boron nitride (F-43m, no. 216); GW (G0W0@PBEsol); theoretical minimum vertical band gap: 11.01 eV; vs experiment: BN (hexagonal (h-BN), P63/mmc): smallest direct gap 6.4 eV (film, 300 K, photocurrent spectroscopy)
CaGaSiH (P3m1, no. 156); r²SCAN; volume per atom: 17.1 Å^3/atom; vs experiment: volume 17.26 Å³/atom (diffraction)
Pt2Si (I4/mmm); optB88-vdW; volume per atom: 15.9 Å^3/atom; vs experiment: volume 15.49 Å³/atom (diffraction)
NiRhAl2 intermetallic (P4/mmm, no. 123); GGA-PBEsol; average DOS within approximately ±0.2 eV of the Fermi level: 0.503 states/eV per atom; mean Fermi speed: 5.285 10⁵ m/s; direction-averaged Drude plasma frequency: 6.063 eV; intraband plasma frequency ω_p (E ∥ ab): 6.694 eV; c-axis Drude plasma frequency: 4.548 eV; mean ρ_0 × λ over crystal directions: 8.485 10⁻¹⁶ Ω m²
hexagonal LiO (P63/mmc), +1.5% biaxial strain in the (11-20) plane; PET-OMat-S (machine-learned potential); volume per atom: 8.5 Å^3/atom; vs experiment: unstrained LiO (P63/mmc): volume 8.47 Å³/atom (diffraction)
Hf3Ge (Pm-3n); PET-OMAD-S (machine-learned potential); volume per atom: 19.4 Å^3/atom
gallium aluminum antimonide (Ga2AlSb3) (I-4m2, no. 119); GGA-PBEsol; m_e*: 0.03 m_0
ZnSiN2 (P3m1), at 3 GPa; LDA; directional harmonic mean hole mass ⟨1/m_h*⟩⁻¹: 0.710 m_0